Calculated properties

HSE06 hybrid DFT gives FeCr3Mo2 [R-3m] an atomic volume of 12.4 Å³/atom.
PET-MAD-S 1.6 (machine-learned potential) predicts that Al4Sc3YGe4 [Cm] has an atomic volume of 18.5 Å³/atom.
HSE06 hybrid DFT predicts that Zn2Mg4S4TeSe [Cm] has an atomic volume of 23.8 Å³/atom.
r2SCAN meta-GGA gives lutetium sesquiselenide [R-3c] an atomic volume of 27.0 Å³/atom.
GGA-PBEsol gives Ag2ScYSr2Se6 [Cm] an atomic volume of 24.4 Å³/atom.
BEEF-vdW predicts that Ag2Ca [Imma] ((010) in-plane biaxial strain of -3%) has an atomic volume of 23.9 Å³/atom. In experiments on unstrained Ag2Ca (Imma), the volume is 23.05 Å³/atom (diffraction).
MACE-MPA-0 (machine-learned potential) gives HgPbSrO2ICl [Cm] an atomic volume of 26.3 Å³/atom.
GGA-PBEsol gives ordered Mg0.5Zn0.5S [Pmc21] an atomic volume of 20.8 Å³/atom.
r2SCAN meta-GGA predicts that PbMn3 [Fm-3m] (remark: not the ground state) has an atomic volume of 17.8 Å³/atom.
r2SCAN-L gives GaPtNiCa2 [Cm] an atomic volume of 20.2 Å³/atom.
r2SCAN+rVV10 gives ordered Mg0.25Cd0.75Se0.25Te0.5S0.25 [Pm] an atomic volume of 30.0 Å³/atom.
GGA-PBEsol gives chalcopyrite magnesium silicon arsenide (at 0.5 GPa) an atomic volume of 23.2 Å³/atom.
HSE06 hybrid DFT predicts that GaBa2 [I4/mcm] has an atomic volume of 44.7 Å³/atom.
r2SCAN meta-GGA gives Sc3SiSe2 [Immm] an atomic volume of 20.5 Å³/atom.
HSE06 hybrid DFT gives Al2Hg2Sr [Fmmm] an atomic volume of 23.6 Å³/atom.
PET-MAD-S 1.6 (machine-learned potential) predicts that Mg3NBi [Pm-3m] has an atomic volume of 17.0 Å³/atom.
rVV10 gives Ge2Y2S5 [P-3m1] an atomic volume of 23.7 Å³/atom.
vdW-DF3-opt2 gives Ca2AsPS6 [R3] ((0001) in-plane biaxial strain of -0.5%) an atomic volume of 23.8 Å³/atom.
rMS-RPBEl predicts that Ba4PoTe3 [Pm-3m] has an atomic volume of 45.9 Å³/atom.
PET-OMat-S (machine-learned potential) predicts that NiLaGe [I41md] has an atomic volume of 21.2 Å³/atom.
r2SCAN+rVV10 predicts that Z-phase CrTaN [P4/nmm] ((001) in-plane biaxial strain of +1.5%) has an atomic volume of 11.2 Å³/atom.
DFT-LDA gives HgPb3S2Se2 [R3m] an atomic volume of 24.5 Å³/atom.
GGA-PBEsol gives LiRbGeF6 [P312] an atomic volume of 15.6 Å³/atom.
HISS predicts that Zn2Au2Pd [R-3m] has an atomic volume of 15.5 Å³/atom.